{"formula": "tetragonal BaSr3Zr4O12", "sg": "P-42m", "xc": "rigid-ion Morse (force field)", "V/N [A^3/atom]": 14}
{"formula": "rhombohedral Cd4La3LuPd8", "sg": "R-3m", "xc": "MS-B86bl", "V/N [A^3/atom]": 21}
{"formula": "tetragonal TiNbCu4Al2", "sg": "P4/mmm", "xc": "r²SCAN", "V/N [A^3/atom]": 14}
{"formula": "rhombohedral Hg2Zn5S5Se2", "sg": "R3m", "xc": "HSE", "V/N [A^3/atom]": 22}
{"formula": "monoclinic AuTlI4", "sg": "C2/m", "case": "at 0.5 GPa", "xc": "DFT-LDA", "V/N [A^3/atom]": 35}
{"formula": "NiAs-type molybdenum mononitride", "measured": "MoN (P63mc): volume 10.01 Å³/atom (diffraction)", "xc": "r²SCAN", "V/N [A^3/atom]": 10}
{"formula": "Al7P2As3Bi2", "sg": "R3m", "case": "+0.8% biaxial strain in the (0001) plane", "xc": "SevenNet-0 (machine-learned potential)", "V/N [A^3/atom]": 25}
{"formula": "triclinic TaMo4Se10", "sg": "P1", "case": "at 1.5 GPa", "xc": "GFN1-xTB (tight binding)", "V/N [A^3/atom]": 19}
{"formula": "hexagonal Sb3Te3O", "sg": "P6_3/m", "xc": "GGA-PBEsol", "V/N [A^3/atom]": 30}
{"formula": "orthorhombic MgZn5S6", "sg": "C222", "case": "-2% uniaxial strain along [001]", "xc": "r²SCAN", "V/N [A^3/atom]": 20}
{"formula": "CaCuO2", "sg": "P4/mmm", "xc": "MACE-MPA-0 (machine-learned potential)", "V/N [A^3/atom]": 12}
{"formula": "D03-ordered triiron aluminide", "case": "+1.5% uniaxial strain along [110]", "xc": "MS-B86bl", "remark": "doubtful: the cells may differ in a second way, such as a distortion that only some of them made, so their differences needn't come from the stated change", "V/N [A^3/atom]": 12}
{"formula": "monoclinic In2AlP2As", "sg": "Cm", "xc": "GGA-PBEsol", "V/N [A^3/atom]": 24}
{"formula": "tetragonal CaCu2O2", "sg": "I4_1/amd", "xc": "vdW-DF3-opt2", "V/N [A^3/atom]": 13}
{"formula": "tetragonal TiNi2Pt", "sg": "P4/mmm", "xc": "mBEEF", "V/N [A^3/atom]": 12}
{"formula": "trigonal SiSn", "sg": "P3m1", "xc": "GFN1-xTB (tight binding)", "V/N [A^3/atom]": 27}